First-principles data

r2SCAN predicts that AlIn₂O₆Sc (R3) has a calculated band gap Eg of 3.6 eV.

HSE06 gives Cd₃S₃SeZn (Pm) a calculated band gap Eg of 2.2 eV.

PW91 predicts that a nanosheet of HfS₄W (on the lattice of WMoS4) has a calculated band gap Eg of 0.0 eV.

HSE06@PBE predicts that LuO₈Si₂Ta (I4̄) has a calculated band gap Eg of 5.4 eV.

HSE06@PBE gives a nanosheet of GaInSSe (+0.75% biaxial strain in its plane) a calculated band gap Eg of 2.2 eV.

HSE06@PBE gives Ge3SiO8 (C2/m) (-2.4% uniaxial strain along [001]) a calculated band gap Eg of 4.4 eV.

LDA predicts that α-lead(II) oxide (P4/nmm) has a calculated band gap Eg of 1.2 eV. In experiments on it, the band gap is 1.9 eV (litharge (α, tetragonal)).

PBEsol gives WSSe (R3m) a calculated band gap Eg of 0.8 eV. In the lab, WSSe (R3m) shows an optical gap of 1.77 eV (film, 1 layer, 295 K, micro-photoluminescence peak).

PBE predicts that O₂WZr (P6̄) (at 8 GPa) has a calculated band gap Eg of 0.0 eV.

r²SCAN+rVV10 gives WGeO4 (P2/c) a calculated band gap Eg of 2.0 eV.

HSE06 gives zinc blende gallium nitride (+2.4% uniaxial strain along [001]) a calculated band gap Eg of 2.7 eV. Experimentally, unstrained GaN (zincblende, F-43m) has a band gap of 3.3 eV (0 K, direct).

vdW-DF-cx gives bismuth vanadate (BiVO₄) (Cmmm) (remark: doubtful: the gap is so narrow that the bands may be crossed or inverted) a calculated band gap Eg of 0.1 eV.

PBEsol predicts that LaO₈ScTa₂ (Cm) (+0.75% biaxial strain in the (001) plane) has a calculated band gap Eg of 3.3 eV.

r²SCAN+D3(BJ) predicts that Ge7Si (Amm2) has a calculated band gap Eg of 0.5 eV.

HSE06 gives In6PAs5 (Cm) a calculated band gap Eg of 0.5 eV.

PBE gives O₆PbSrTi₂ (P4/mmm) a calculated band gap Eg of 1.9 eV. Experimentally, Pb0.5Sr0.5TiO3 (alloy) has an optical gap of 3.55 eV (film).

HSE06@PBE gives double perovskite BYNO a calculated band gap Eg of 4.8 eV. In the lab, it shows a band gap of 3.8 eV (powder, diffuse reflectance).

PBEsol predicts that ordered ZnS₀.₅Se₀.₅ (Cm) has a calculated band gap Eg of 1.4 eV.

optB88-vdW gives metacinnabar (mercury sulfide) (on the lattice of CdS) a calculated band gap Eg of 0.0 eV. In experiments on HgS (F-43m), the optical gap is 0.54 eV (film, absorption edge from transmission and reflection).

PBE+D3(BJ) gives InS₃Sc (P3m1) a calculated band gap Eg of 1.5 eV.

r2SCAN gives NaPb (P4/mmm) a calculated band gap Eg of 0.0 eV.

HSE06@PBE gives Ca2AlTaO6 (I4/m) (at 8 GPa) a calculated band gap Eg of 6.1 eV.

r2SCAN gives AsCaISr (Pmm2) (+1% biaxial strain in the (001) plane, other dimensions held) a calculated band gap Eg of 1.0 eV.

PBEsol gives CaO₆PbZr₂ (Amm2) (at 8 GPa) a calculated band gap Eg of 3.0 eV.